r²SCAN gives LuCu2O4 (I41/a) a unit cell dimension a of 5.577 angstrom, a unit-cell parameter c of 9.509 angstrom, a ρ_calc of 8.221 g/cm³, a nearest-neighbor distance averaged over all atoms of 1.940 angstrom and a mean nearest-neighbour (NN) distance of lutetium for a coordination number of 8 of 2.336 angstrom.
r²SCAN predicts that RbCdInBr6 (P312) has a unit cell dimension a of 7.077 angstrom, a unit-cell parameter c of 7.653 angstrom, a ρ_calc of 3.963 g/cm³, a nearest-neighbor distance averaged over all atoms of 2.792 angstrom and a mean nearest-neighbour (NN) distance of bromine for a coordination number of 2 of 2.744 angstrom.
r2SCAN+D3(BJ) predicts that 1T-TiSe2 (P-3m1) has a unit cell dimension a of 3.537 angstrom and a unit-cell parameter c of 6.047 angstrom. In experiments on it, a = 3.54 Å (CdI2 type).
HSE06 gives Al substituting for Sn in LiSnBr3 (R3c) (1 in 8) a unit cell dimension a of 7.365 angstrom, a unit-cell parameter c of 19.80 angstrom and a change in average atomic volume of 0.372 %.
r²SCAN predicts that Ca2Au3InGa4 (P-4m2) has a unit cell dimension a of 4.311 angstrom and a unit-cell parameter c of 11.18 angstrom.
r²SCAN gives Ta3B4 (Immm) a unit cell dimension a of 3.134 angstrom, a length of lattice vector b of 3.285 angstrom and a unit-cell parameter c of 14.01 angstrom. Experiment gives it a = 3.133 Å (on the paper's own axes).
r²SCAN predicts that substitutional bismuth on the sulfur site (site 1 of 4) in ordered Cd0.5Hg0.5S0.5Se0.5 (Cm) (1 in 8) has a unit cell dimension a of 28.39 angstrom, a length of lattice vector b of 4.324 angstrom, a unit-cell parameter c of 7.345 angstrom, an average distance from the dopant site to its 4 nearest neighbors of 2.815 angstrom and a change in average atomic volume of 2.490 %.
GGA-PBEsol gives a (110)-oriented film of ScPtAgIn (about 12 Å thick) a unit cell dimension a of 4.652 angstrom, a length of lattice vector b of 6.579 angstrom, a nearest-neighbor distance averaged over all atoms of 2.775 angstrom and a separation of the outermost nuclei along the surface normal of 9.516 angstrom.
r²SCAN predicts that PdAgF4 (P21/c) has a unit cell dimension a of 5.858 angstrom, a length of lattice vector b of 5.219 angstrom, a unit-cell parameter c of 5.844 angstrom, a ρ_calc of 5.598 g/cm³, a nearest-neighbor distance averaged over all atoms of 2.042 angstrom and a cell angle beta (conventional cell) of 105.4 degrees.
r²SCAN gives substitutional chlorine on the sulfur site in Sc5Sb3S (P-31m) (1 in 6) a unit cell dimension a of 8.466 angstrom, a unit-cell parameter c of 6.179 angstrom, an average distance from the dopant site to its 6 nearest neighbors of 2.722 angstrom and a change in average atomic volume of 0.065 %.
HSE06 gives substitutional platinum on the zinc site in ZnGeO3 ilmenite (1 in 8) a unit cell dimension a of 4.977 angstrom, a unit-cell parameter c of 14.08 angstrom, an average distance from the dopant site to its 3 nearest neighbors of 2.158 angstrom and a change in average atomic volume of 1.870 %.
r²SCAN gives substitutional nitrogen on the carbon site (site 2 of 8) in Hf3Ta4NbC8 (Cm) (1 in 24) a unit cell dimension a of 5.538 angstrom, a length of lattice vector b of 3.196 angstrom, a unit-cell parameter c of 20.99 angstrom, an average distance from the dopant site to its 6 nearest neighbors of 2.299 angstrom and a change in average atomic volume of -0.165 %.
r²SCAN gives substitutional selenium on the silver site in chalcopyrite AgGaS2 (1 in 8) a unit cell dimension a of 5.819 angstrom, a unit-cell parameter c of 10.25 angstrom, an average distance from the dopant site to its 4 nearest neighbors of 2.791 angstrom and a change in average atomic volume of 0.818 %.
GGA-PBEsol predicts that Rh substituting for Co (site 2 of 2) in Co2NiCuAl4 (P4mm) (1 in 8) has a unit cell dimension a of 2.866 angstrom, a unit-cell parameter c of 11.58 angstrom, an average distance from the dopant site to its 8 nearest neighbors of 2.512 angstrom and a change in average atomic volume of 1.114 %.
r2SCAN+rVV10 gives substitutional gallium on the tin site in SnSb2Te4 (R-3m) (25% Ga) a unit cell dimension a of 4.300 angstrom, a unit-cell parameter c of 41.68 angstrom, an average distance from the dopant site to its 6 nearest neighbors of 3.039 angstrom and a change in average atomic volume of -2.515 %.
r²SCAN predicts that a nanosheet of Ta3Mo3S5NSe6 (close pair) has a unit cell dimension a of 11.47 angstrom, a length of lattice vector b of 19.90 angstrom, a separation of the outermost nuclei along the surface normal of 3.512 angstrom and a shortest N···N pair distance d_min of 3.254 angstrom.